ZrRuZn5 (space group P4/mmm); r2SCAN; volume: 16.7 Å3/atom
monoclinic Cu₄Zr₂Te₅S (space group Cm, No. 8); LAK; calculated E_g^dir: 0.438 eV
C26H12S8 (space group P-1), at 1 GPa; rVV10; a: 5.890 Å; lattice parameter b: 13.13 Å; unit cell dimension c: 15.00 Å; crystallographic density D_x: 1.770 g/cm³; average nearest-neighbor distance ⟨d_NN⟩: 1.293 Å; d_min(S–first shell): 1.718 Å [expt.: C26H12S8 (P-1): a = 6.033, b = 13.627, c = 15.26 Å (single crystal, 113 K, single-crystal X-ray diffraction, on the paper's own axes)]
KMnCl3 (space group Pm-3m), -1% biaxial strain in the (111) plane; SCAN+rVV10; calculated energy band gap: 3.82 eV
triclinic C₁₆H₄Cl₄N₄ (space group P1̄, No. 2); HSE06+D3; calculated energy band gap: 2.36 eV
Ta2V3Rh (space group R-3m); r2SCAN; calculated energy band gap: 0.00 eV
tetragonal Cu₂CdSiSe₄ (space group I4̄2m, No. 121); PBEsol (remark: without LO-TO splitting); highest phonon wavenumber at q = 0 (without LO–TO splitting): 402 cm⁻¹
orthorhombic ZnGeAs₂ (space group Ama2, No. 40); r2SCAN+D3(BJ) (remark: doubtful: it includes the strain energy of another functional's geometry); relative energy E_rel (reference: I4̄2d ordering): 40.45 meV/atom
tetragonal CSe₂ (space group P4₂/mnm, No. 136), strained +1.5% in shear between [110] and [001]; rev-vdW-DF2; electron effective mass: 1.24 m_0
orthorhombic Cd₂Pb₃S₃Se₂ (space group Imm2, No. 44); r2SCAN; volume: 32.8 Å3/atom
trigonal Sc₂MgGeO₅ (space group P3m1, No. 156); rev-vdW-DF2; enthalpy of formation: -2.80 eV atom⁻¹
tetragonal GeBi₂Te₄ (space group I4̄m2, No. 119); PBEsol; lowest zone-center optical phonon frequency (negative if imaginary): -73.74 cm⁻¹
trigonal Co₅Ni₂Si₂Ge₂ (space group P3m1, No. 156); r2SCAN; magnetization M: 0.34 Bohr magnetons per atom
ScIn3C3 (space group P63/mmc); GW (G0W0@HSE06); calculated energy band gap: 1.02 eV
Al2CoCu2 (space group I4/mmm); LDA; average DOS within approximately ±0.2 eV of the Fermi level: 0.411 states/eV per atom; spin polarization P close to the Fermi level: 0.91 %; max. atomic spin moment m_s: 0.247 μ_B
tetragonal CaTa₂O₆ (space group P4/mmm, No. 123); WC (remark: doubtful: it includes the strain energy of another functional's geometry); enthalpy of formation: -3.03 eV atom⁻¹